## Sr3Ge2Sb4 in P2_1/c
DFT (r2SCAN) results
electronic part of the relative permittivity at the r²SCAN level: 11.84

## Li2ZnSiSe2S2 in Pmn2_1
DFT (r2SCAN) results
magnetic moment: 0.00 μ_B/atom

## Rb3Ta3W13S32 in P-6
hybrid DFT (HSE06) results
calculated electronic band gap: 2.18 eV

## AuGe2 in Pa-3
DFT (r2SCAN) results
ρ_calc: 9.55 g/cm3
E_hull (compound itself excluded from the hull): 122 meV atom⁻¹
cohesive energy per atom: 3.60 eV/atom
Fermi-level density of states: 0.59 per eV per atom

## Ga2Nb5N4 in P-6m2
DFT (r2SCAN) results
ρ_calc: 7.94 g/cm3
E_hull (compound itself excluded from the hull): 77 meV atom⁻¹
cohesive energy per atom: 6.17 eV/atom
Fermi-level density of states: 0.35 per eV per atom

## ScHf8Zr12Nb6N27 in Fm-3m
DFT (r2SCAN) results
ρ_calc: 9.29 g/cm3
E_hull (compound itself excluded from the hull): 78 meV atom⁻¹
cohesive energy per atom: 7.16 eV/atom
Fermi-level density of states: 0.30 per eV per atom

## SrYAgTe3 in Pnma
DFT (r2SCAN) results
calculated electronic band gap: 1.17 eV

## Rb2NaLiCa4I12 in C2/m
hybrid DFT (HSE06) results
calculated electronic band gap: 4.96 eV

## La3Fe5O12 in Ia-3d
r2SCAN+U results
cell volume per atom: 13.0 Å^3/atom

## CsTiTe2 in R-3m
r2SCAN+rVV10 results
E_form: -1.03 eV/atom

## zinc telluride (110) surface
r2SCAN+rVV10 results
IP: 5.39 eV
observed: ionisation energy = 5.76 eV ((110) face)

## NaCdAlAs2 in Cmc2_1
r2SCAN+rVV10 results
E_form: -0.45 eV/atom

## SnGeS4 in Pban
r2SCAN+rVV10 results
magnetic moment: 0.00 μ_B/atom

## Mg2Cd3ZnO6 in C2/m
DFT (r2SCAN) results
ρ_calc: 6.76 g/cm3
E_hull (compound itself excluded from the hull): 70 meV atom⁻¹
cohesive energy per atom: 3.91 eV/atom

## MgCoMnGeO6 in R3
hybrid DFT (HSE06) results
calculated electronic band gap: 3.36 eV

## HgCdZn2Ti9N8 in P2/m
DFT (r2SCAN) results
magnetic moment: 0.00 μ_B/atom

## Pt5Al3 (110) surface in Cmmm
DFT (r2SCAN) results
E_surf: 1.82 J/m2

## V2Re in I4/mmm, (105) surface
DFT (r2SCAN) results
work function Φ: 4.33 eV

## MnSi2O6 in C2/c
DFT (r2SCAN) results
E_form: -2.59 eV/atom

## RbCdAs in P4/nmm
DD-RSH-CAM with spin-orbit coupling results
calculated electronic band gap: 0.86 eV

## CoNiGe in P63/mmc
DFT (r2SCAN) results
highest magnetic moment on any atom: 1.56 μB
magnetic polarization J: 0.00 T
Fermi-level spin polarization magnitude: 0.00 %
energy gain of the FM state over the most stable alternative spin configuration: -69 meV per magnetic atom

## TlBaBiTeO6 in P4/nmm
DFT (r2SCAN) results
E_hull (compound itself excluded from the hull): 6 meV atom⁻¹

## MgTiPt2 (110) surface in Fm-3m
DFT (PBEsol) results
work function Φ: 4.27 eV

## CaFe2O4-type BaLa2O4
DFT (r2SCAN) results
bulk elastic modulus: 88 GPa